Calculated properties

According to DFT-LDA, SnSi<sub>5</sub> (No. 156) has an enthalpy of formation of 0.1 eV atom⁻¹.

At the GGA-PBEsol level, SrCaTi<sub>2</sub>O<sub>6</sub> (No. 225) shows an enthalpy of formation of -3.2 eV atom⁻¹.

According to PET-OMAD-S (machine-learned potential), ZrSiC<sub>2</sub> (No. 156) (P3m1 ordered phase, 38% dissimilar pairs) has an enthalpy of formation of 0.0 eV atom⁻¹.

At the GGA-PBE level, Cs3SbAsCl9 (P3m1) shows an enthalpy of formation of -1.4 eV atom⁻¹.

At the GGA-PBEsol level, Zr4Al2CN (P-31m) shows an enthalpy of formation of -1.0 eV atom⁻¹.

According to GGA-PBEsol, BaSrTi<sub>2</sub>O<sub>6</sub> (No. 225) (remark: doubtful: it includes the strain energy of another functional's geometry) has an enthalpy of formation of -3.2 eV atom⁻¹.

According to GGA-PBE, Hf3TiO8 (Pmm2) has an enthalpy of formation of -3.3 eV atom⁻¹.

At the GGA-PBE level, B2 ScAg (Pm-3m) shows an enthalpy of formation of -0.3 eV atom⁻¹. As measured, it has a formation enthalpy of -52.5 kJ/mol.

At the WC level, Na2Nb2O3Se3 (R3) (remark: doubtful: it includes the strain energy of another functional's geometry) shows an enthalpy of formation of -1.5 eV atom⁻¹.

At the SevenNet-l3i5 (machine-learned potential) level, ZrAgSiAs (No. 129) shows an enthalpy of formation of -0.5 eV atom⁻¹.

According to r2SCAN+D3(BJ), InB<sub>6</sub>As<sub>7</sub> (No. 42) (remark: doubtful: it includes the strain energy of another functional's geometry) has an enthalpy of formation of 0.4 eV atom⁻¹.

According to GGA-PBE, Ba<sub>2</sub>OCl<sub>2</sub> (No. 72) (remark: doubtful: it includes the strain energy of another functional's geometry) has an enthalpy of formation of -2.6 eV atom⁻¹.

At the GGA-PBE level, TaSbO<sub>5</sub> (No. 6) (remark: doubtful: it includes the strain energy of another functional's geometry) shows an enthalpy of formation of -2.0 eV atom⁻¹.

At the revTPSS level, MoP (P63/mmc) (started as NiAs type) (remark: doubtful: it includes the strain energy of another functional's geometry) shows an enthalpy of formation of -0.6 eV atom⁻¹.

According to DFT-LDA, GeSSe (No. 156) has an enthalpy of formation of -0.2 eV atom⁻¹.

According to GGA-PBE, Mn<sub>3</sub>CoN (No. 160) has an enthalpy of formation of 0.2 eV atom⁻¹.

According to DFT-LDA, Cu3Al (P63/mmc) (remark: doubtful: it includes the strain energy of another functional's geometry) has an enthalpy of formation of -0.2 eV atom⁻¹. Measurements on Cu3Al (phase not stated) find a formation enthalpy of -16.8 kcal/mol (298 K).

At the r2SCAN+rVV10 level, ZnSn<sub>2</sub>GeO<sub>4</sub> (No. 8) (remark: doubtful: it includes the strain energy of another functional's geometry) shows an enthalpy of formation of -1.2 eV atom⁻¹.

At the PBE+U level, Li<sub>2</sub>Cr<sub>3</sub>O<sub>7</sub> (No. 11) shows an enthalpy of formation of -2.1 eV atom⁻¹.

According to revPBE, LuScO<sub>2</sub>Br<sub>2</sub> (No. 99) (remark: doubtful: it includes the strain energy of another functional's geometry) has an enthalpy of formation of -2.6 eV atom⁻¹.

At the r²SCAN level, PbSi<sub>4</sub>C<sub>4</sub>Sn (No. 156) (remark: doubtful: it includes the strain energy of another functional's geometry) shows an enthalpy of formation of 0.2 eV atom⁻¹.

According to GGA-PBEsol, In<sub>3</sub>Al<sub>2</sub>P<sub>4</sub>Sb (No. 8) has an enthalpy of formation of -0.3 eV atom⁻¹.

At the rSCAN level, Ta<sub>2</sub>Si<sub>4</sub>C<sub>3</sub>Ge<sub>3</sub> (No. 156) (remark: doubtful: it includes the strain energy of another functional's geometry) shows an enthalpy of formation of 0.2 eV atom⁻¹.

According to PET-OMAD-S (machine-learned potential), Ga<sub>8</sub>P<sub>5</sub>As<sub>2</sub>Sb (No. 160) has an enthalpy of formation of -0.3 eV atom⁻¹.